Simulation summary

LAK gives Br at the S position (next to 3 W) in WMoS2Se2 (space group R3m, no. 160) (1 in 8) a calculated max. energy gap near EF of 0.827 eV and a calculated HOMO-LUMO gap of 0.000 eV. In experiments on WMoS2Se2 (alloy, P63/mmc), the optical gap is 1.74 eV (nanostructure, UV-Vis absorbance).

DFT (PBEsol) gives a neutral missing Al atom in YScAl2N4 (space group R-3m, no. 166) (32-atom cell, from the pure elements) an energy of formation of 8.2 eV.

r²SCAN+rVV10 gives KCo2In9 (space group P6/mmm, no. 191) a calculated energy gap of 0.0 eV.

SevenNet-0 (machine-learned potential) predicts that ScVGe4 (space group F222, no. 22) has a G_Hill of 33.59 GPa and an E_VRH of 91.07 GPa.

DFT-LDA gives Hf2ZrS4Se2 (space group C2/m) an atomic volume of 22 Å³/atom.

DFT-LDA predicts that MnFeTe2 (space group P-3m1, no. 164) has a Fermi velocity averaged over the Fermi surface of 3.008 10⁵ m/s and a largest single-site spin moment (m_max) of 3.394 μB.

DFT (PBEsol) predicts that the (110) surface of LiAlF4 (space group P-43m) (11.7 Å film) has a surface energy per unit area of 0.3 J m⁻².

SCAN predicts that ordered Hf0.5Zr0.5O2 (space group Pc, no. 7) (remark: doubtful: it includes the strain energy of another functional's geometry) has a heat of formation of -3.9 eV/atom.

HSE06@PBE gives orthorhombic germanium(II) selenide a calculated energy gap of 1.2 eV. When it is measured, the band gap is 1.0 eV (single crystal, optical absorption).

HSE06 hybrid DFT predicts that galena (lead sulphide) has a calculated smallest valence-to-conduction band gap at the same k-point of 0.612 eV. Experimentally, it has a smallest direct gap of 0.41 eV (rocksalt, 300 K).

DFT-LDA predicts that Sn at the In position in Sc5In2N7 (space group Immm, no. 71) (1 in 4) (remark: doubtful: it includes the strain energy of another functional's geometry) has a substitutional energy of 0.6 eV.

PBE+D3(BJ) predicts that Sn at the Bi position in matlockite-type bismuthyl iodide (1 in 8) has a substitutional energy of 0.6 eV.

DFT (PBEsol) predicts that the ilmenite-type magnesium metagermanate (0001) surface (18.3 Å film) has an EA of 2.0 eV.

DFT (PBEsol) predicts that Sb at the Cu position (3-fold site) in covellite cupric sulfide (space group P63/mmc, no. 194) (5.56% Sb) (remark: doubtful: the cell's symmetry or starting geometry may have kept it from a lower structure) has a density of states within about 0.4 eV of the Fermi energy of 0.306 states/eV per atom.

MACE-MPA-0 (machine-learned potential) predicts that HgZnSSe (space group R3m) (remark: without LO-TO splitting) has a maximum zone-center phonon frequency (no LO-TO splitting) of 272 1/cm.

DFT-LDA predicts that YSc2AlN4 (space group I-4m2, no. 119) has a highest Γ-point phonon frequency of the simulation cell of 637.3 1/cm.

DFT (PBEsol) gives Se at the Cl position (site 1 of 2) in Rb4HCl3 (space group P4/mmm, no. 123) (1 in 12) a calculated max. energy gap near EF of 3.177 eV and a calculated HOMO-LUMO gap of 0.000 eV.

PET-MAD-S 1.6+D3(BJ) (machine-learned potential) predicts that a two-dimensional crystal of WMoSe3Te (space group Pmc21, no. 26) (1 layer) has a heat of formation of -0.5 eV/atom.

HSE06@PBE predicts that SiGe (space group Imm2) (under -1.2% of biaxial strain in the (110) plane) has a calculated max. energy gap near EF of 0.980 eV and a calculated HOMO-LUMO gap of 0.980 eV. In the lab, Si0.5Ge0.5 (alloy, amorphous) shows an optical gap of 1.43 eV (film, hydrogenated a-Si,Ge:H, about 50 at.% Ge, magnetron sputtered, Tauc plot).

WC predicts that the wurtzite magnesium telluride (10-10) surface (4.0 Å film) has an ionization potential (IP) of 5.9 eV.

PBE0 predicts that a neutral missing Al atom in ScZnAlO4 (space group R3m, no. 160) (28-atom cell) has a calculated max. energy gap near EF of 4.022 eV, a calculated HOMO-LUMO gap of 0.823 eV, a total spin magnetic moment of the cell of 3 μB and a largest single-site spin moment (m_max) of 0.456 μB.

HSEsol predicts that a neutral Sc interstitial in SrSc2ZrO6 (space group Pmc21, no. 26) (40-atom cell) has a calculated max. energy gap near EF of 4.211 eV, a calculated HOMO-LUMO gap of 0.786 eV, a total spin magnetic moment of the cell of 1 μB and a largest single-site spin moment (m_max) of 0.279 μB.

DFT (PBEsol) predicts that the (10-10) surface of In5GaN6 (space group P31m) (10.4 Å film) has a surface energy per unit area of 1.5 J m⁻².

DFT (PBE) predicts that N at the C position (6-fold site) in Ti4C3 (space group R-3m, no. 166) (1 in 12) has a substitutional energy of -1.3 eV.